Simulation summary

## Ti2N2O (Cmc2_1, No. 36)
DFT-PBEsol results
bulk modulus: 103 GPa

## K2CdZrO4 (I-4, No. 82)
DFT-PBEsol results
volume: 18.6 A^3/atom

## Ta2NbSi (Ama2, No. 40), biaxially strained by -0.5% in the (010) plane
DFT-PBEsol results
DOS near E_F (about ±0.2 eV): 1.103 states/eV per atom
E(ε) − E(0): 0.807 meV atom⁻¹
average in-plane stress (σ_xx + σ_yy)/2 (tensile > 0): -1.626 GPa

## LiCu2Si (Fm-3m, No. 225), at 20 GPa
DFT-PBEsol results
DOS near E_F (about ±0.2 eV): 0.198 states/eV per atom
Fermi-surface average of v_F: 11.31 10⁵ m/s
shear modulus (VRH average): 89.08 GPa
Hill Young's modulus E_H: 233.4 GPa
single-crystal elastic constant C11: 255.9 GPa
single-crystal elastic constant C12: 178.9 GPa

## Ni5Al3 (Cmmm, No. 65)
r²SCAN+rVV10 results
DOS near E_F (about ±0.2 eV): 0.468 states/eV per atom

## SrInFeF6 (P3m1, No. 156), using the BaInFeF6 cell parameters
DFT-PBEsol results
net magnetic moment μ: 0.56 μB per atom

## TiAuAl (P-62m, No. 189)
DFT-r2SCAN results
DOS near E_F (about ±0.2 eV): 0.845 states/eV per atom

## NbFeSb (F-43m, No. 216)
DFT-PBEsol results
calculated bandgap energy: 0.53 eV
lab value: band gap = 0.51 eV (at an unstated temperature, from high-temperature transport measurements)